With r²SCAN+rVV10, we obtain for S1 Se1 Te4 Zr3 in P3m1 ((0001) biaxial strain, ε = +1%) a minimum optical phonon frequency ω$_{min}$ at the Γ point (imaginary modes negative) of 18.94 1/cm.
Calculations on Ba$_{2}$ScAuO$_{4}$ in P4/mmm, No. 123 with PBEsol yield an average volume per atom of 17.4 Å^3/atom.
With PBEsol+D3(BJ), we obtain for AgAl$_{3}$As$_{2}$Te$_{2}$ in P$\bar{4}$m2, No. 115 a minimum optical phonon frequency ω$_{min}$ at the Γ point (imaginary modes negative) of 28.19 1/cm.
With rVV10, we obtain for CdI2-type VTe$_{2}$ a magnetization M of 0.40 μB per atom.
With WC, we obtain for Cd$_{2}$Mg$_{3}$ZnS$_{2}$Se$_{4}$ in P1, No. 1 an effective mass of electrons of 0.16 mₑ.
Calculations on CsRb$_{2}$RhF$_{6}$ in R$\bar{3}$, No. 148 with LDA yield an average volume per atom of 18.5 Å^3/atom.
With r2SCAN, we obtain for MgHf$_{2}$Pt$_{2}$ in Immm, No. 71 a λ of 0.593 and an electron mean free path at 300 K of 4.968 nm.
When CsSnF3 (P21/c) is measured, the volume is 22.72 Å³/atom (296 K, diffraction). Calculations on CsSnF$_{3}$ in R3c, No. 161 with PBEsol yield an average volume per atom of 22.3 Å^3/atom.
With r2SCAN, we obtain for SrMnIrP$_{2}$ in I$\bar{4}$m2, No. 119 an average volume per atom of 17.8 Å^3/atom.
Calculations on MgZr2Ti in P4/mmm with optB88-vdW yield a computed VBM–CBM gap of 0.00 eV.
With PBEsol, we obtain for Ti$_{6}$Cd$_{2}$Cu in Fmmm, No. 69 (remark: without LO-TO splitting) a highest Γ-point phonon frequency of 281 1/cm.
With r2SCAN, we obtain for TlHF$_{2}$ in R$\bar{3}$m, No. 166 (+1% strain along [0001], no Poisson relaxation) (remark: doubtful: two programs disagree under PBEsol) a static dielectric constant κ of 27.3.
With HISS, we obtain for LaLuNb$_{2}$O$_{8}$ in Cm, No. 8 ((001) in-plane biaxial strain of -1%) a computed minimum direct band gap of 5.343 eV.
With PBEsol, we obtain for Zr$_{5}$Nb$_{3}$ in P4/mmm, No. 123 a formation energy of 0.09 eV/atom.
Calculations on Cd$_{2}$PAt in I$\bar{4}$2d, No. 122 with r²SCAN-L yield an average volume per atom of 33.6 Å^3/atom.
With r²SCAN-L, we obtain for MgB in R$\bar{3}$m, No. 166 a basal-plane resistivity scaling figure of merit (ρ$_{0λ}$) of 11.41 10⁻¹⁶ Ω m² and a ρλ product along [001] of 19.04 10⁻¹⁶ Ω m².
With LDA, we obtain for BeCN$_{2}$ in I$\bar{4}$m2, No. 119 an arithmetic mean of the Voigt and Reuss shear moduli of 34.01 GPa, a Young's modulus E in the Hill approximation of 93.96 GPa, an elastic stiffness constant C$_{11}$ of 226.0 GPa, an elastic stiffness constant C$_{12}$ of 10.14 GPa and an elastic stiffness constant C$_{13}$ of 90.81 GPa.
With rSCAN, we obtain for Zr$_{2}$TiS$_{3}$H$_{3}$Br$_{3}$ in Cm, No. 8 (remark: doubtful: it includes the strain energy of another functional's geometry) an excess enthalpy over a mechanical mixture of R3m ZrSHBr and R3m TiSHBr of 12.80 meV atom⁻¹.
With PET-OMat-S (machine-learned potential), we obtain for Ni$_{4}$InGe$_{3}$ in Im$\bar{3}$m, No. 229 a polycrystalline P-wave velocity of 4.053 km s⁻¹, a polycrystalline transverse sound velocity of 1.241 km s⁻¹ and an elastic-constant Debye temperature T$_{D}$ of 175.6 K.
With HSE06, we obtain for CoPt$_{4}$Ni in P4/mmm, No. 123 (under uniaxial strain of +1.5% in the [100] direction) a magnetization M of 0.74 μB per atom.
With r2SCAN, we obtain for AuCl2K in P6_3/mmc, hexagonal a formation energy of -1.25 eV/atom.
With r2SCAN, we obtain for Y3CuGa2Al3 in P-62m a bulk resistivity at room temperature of 44.1 μΩ cm.
Calculations on Nb3V2Cr in Cmmm (+2.4% biaxial strain in the (001) plane) with r2SCAN (remark: without LO-TO splitting) yield a highest Γ-point phonon frequency of 261 1/cm.
Calculations on KAgZrF$_{6}$ in P312, No. 149 (pressure: 5 GPa) with HSE12+SOC yield a computed VBM–CBM gap of 5.83 eV.